Computed values

GGA-PBEsol gives Cr<sub>8</sub>Ni (#139) a lowest zone-centre optic mode frequency (negative when imaginary) of 123.8 cm-1.
rVV10 predicts that C6H9N3S2 (P21) (-2.4% biaxial strain in the (001) plane) (remark: doubtful: the cell isn't fully relaxed) has a m<sub>h</sub>* (harmonic average over directions) of 3.621 m₀, a total energy per atom referenced to zero strain of 0.837 meV atom⁻¹ and an average in-plane stress (tensile positive) of -0.467 GPa.
GGA-PBEsol gives Pt5Ru (Cmmm) a lowest zone-centre optic mode frequency (negative when imaginary) of 102.8 cm-1, a power reflection coefficient at 589 nm of 75.86 %, a n at 589 nm of 2.386, a n at 193 nm of 1.148 and an extinction coefficient at 193 nm of 1.467.
HSE predicts that ordered Hf<sub>2.5</sub>Zr<sub>0.5</sub>Se<sub>4</sub> (#1) has a computed energy gap of 0.00 eV.
HSE gives ScAgHfS<sub>4</sub> (#74) (-1% uniaxial deformation along [010]) a V/N of 21.9 Å3/atom.
PET-MAD-S 1.6 (machine-learned potential) predicts that YZnIn (C2/m) has a V/N of 22.3 Å3/atom.
r²SCAN predicts that Pd2BiSbAs2 (P21) has a computed energy gap of 0.00 eV.
N12 gives KTlO (C2/m) (+1.6% uniaxial strain along [100]) a V/N of 24.0 Å3/atom. In the lab, unstrained KTlO (C2/m) shows a volume of 23.41 Å³/atom (diffraction).
rev-vdW-DF2 gives Hf<sub>2</sub>ZrSn<sub>2</sub>S<sub>10</sub> (#164) a heat of formation of -1.24 eV per atom.
r²SCAN+SOC predicts that PtAl<sub>4</sub>Sn (#123) has a density of states within about 0.2 eV of the Fermi energy of 0.218 states/eV per atom.
mBEEF predicts that Sc<sub>4</sub>In<sub>3</sub>N<sub>7</sub> (#139) (P = 12 GPa) has a computed energy gap of 0.91 eV.
GGA-PBEsol gives ordered Hf<sub>0.75</sub>Ti<sub>0.25</sub>P (#156) a V/N of 16.9 Å3/atom.
r²SCAN gives ordered Sn<sub>0.5</sub>Si<sub>0.5</sub>O<sub>2</sub> (#9) (remark: doubtful) a m<sub>h</sub>* (harmonic average over directions) of 3.782 m₀.
r²SCAN predicts that Cd<sub>3</sub>Hg<sub>3</sub>Se<sub>5</sub>Te (#156) has an elastic constant C<sub>44</sub> of 12.22 GPa, a ν<sub>VRH</sub> of 0.370, a polycrystalline P-wave velocity of 3.175 km/s, a polycrystalline shear wave velocity of 1.443 km/s and a Θ<sub>D</sub> (elastic) of 155.4 K.
PET-MAD-S 1.6 (machine-learned potential) gives Hf6SnBi2 (P-62c) a heat of formation of -0.18 eV per atom.
GGA-PBEsol predicts that Mg2LaTaO6 (R-3) (+1% uniaxial strain along [11-20]) (remark: doubtful) has a m<sub>h</sub>* (harmonic average over directions) of 2.536 m₀.